compound & symmetry & system & theory & remark & atomic volume [Å3/atom] & experiment \\
\hline
Sn2Zn2TeSSe2 & P3m1 & - & rev-vdW-DF2 & - & 28.1 & - \\
Ba2CdO3 & I4/mmm & - & HSE06 & - & 19.0 & - \\
MgMnCo2 & R-3m & - & r2SCAN & doubtful & 12.8 & - \\
sodium lanthanum titanate (NaLaTi2O6) & P4/mmm & +1.6% [110] uniaxial strain & PBEsol & - & 11.6 & - \\
nitrogen (N) & P42/mnm & - & r2SCAN+D3(BJ) & doubtful: two programs disagree under rev-vdW-DF2 & 19.1 & - \\
LaCo6As2 & P4/mmm & - & PET-OMat-S (machine-learned potential) & - & 14.7 & - \\
CH7F5N6O2S & P-1 & under 2 GPa pressure & r2SCAN+D3(BJ) & - & 8.6 & CH7F5N6O2S (P-1) at ambient pressure: volume = 10.11 Å³/atom (293 K, diffraction) \\
thiophosphoryl trifluoride (PSF3) & Pmn21 & - & rev-vdW-DF2 & - & 19.1 & - \\